First-principles data

compound; space group; case; observed; functional; result
SrNiGe3; I4mm; -; -; HSE; lowest zone-center optical phonon frequency (negative if imaginary) 108.7 cm⁻¹
Ga3AlPAs3; P3m1; -2% biaxial strain in the (0001) plane; -; HSE; lowest zone-center optical phonon frequency (negative if imaginary) 52.52 cm⁻¹
PtTa2S3Se3; P3m1; -; -; rVV10; lowest zone-center optical phonon frequency (negative if imaginary) 19.29 cm⁻¹
C40 VSi2; P6222; +1.5% shear strain between [11-20] and [1-100]; -; SevenNet-l3i5 (machine-learned potential); lowest zone-center optical phonon frequency (negative if imaginary) 122.0 cm⁻¹
TiIrCuAl; F-43m; -; -; AM05; lowest zone-center optical phonon frequency (negative if imaginary) 113.7 cm⁻¹
8H-SiC; -; -; "SiC (8-layer polytype, P63mc): size of the birefringence = 0.0377 (doped, at 584 nm, interference fringes in a prism); SiC (phase not stated): electronic permittivity = 6.7 (table mostly at 300 K), refractive index = 2.65 (powder)"; GGA-PBEsol; "lowest zone-center optical phonon frequency (negative if imaginary) 109.3 cm⁻¹; average high-frequency dielectric constant 7.161; orientationally averaged refractive index in the long-wavelength limit 2.676; birefringence Δn (n_e − n_o) 0.039"
GeBiTe2Se; C2; -0.5% biaxial strain in the (001) plane; -; r2SCAN+D3(BJ); lowest zone-center optical phonon frequency (negative if imaginary) 25.51 cm⁻¹
LaPdP; I41md; -; -; HSE; lowest zone-center optical phonon frequency (negative if imaginary) 68.24 cm⁻¹
Al4N2PAs; I-42m; -; -; GGA-PBEsol; lowest zone-center optical phonon frequency (negative if imaginary) 162.3 cm⁻¹
Sr3AlO; Pm-3m; -; -; vdW-DF-C09; lowest zone-center optical phonon frequency (negative if imaginary) 84.30 cm⁻¹
Cs3AuBr2; I4/mmm; -; -; rev-vdW-DF2; lowest zone-center optical phonon frequency (negative if imaginary) 20.31 cm⁻¹
Cu2GaBTe4; I-4; +0.5% uniaxial strain along [100]; -; GGA-PBEsol; lowest zone-center optical phonon frequency (negative if imaginary) 59.04 cm⁻¹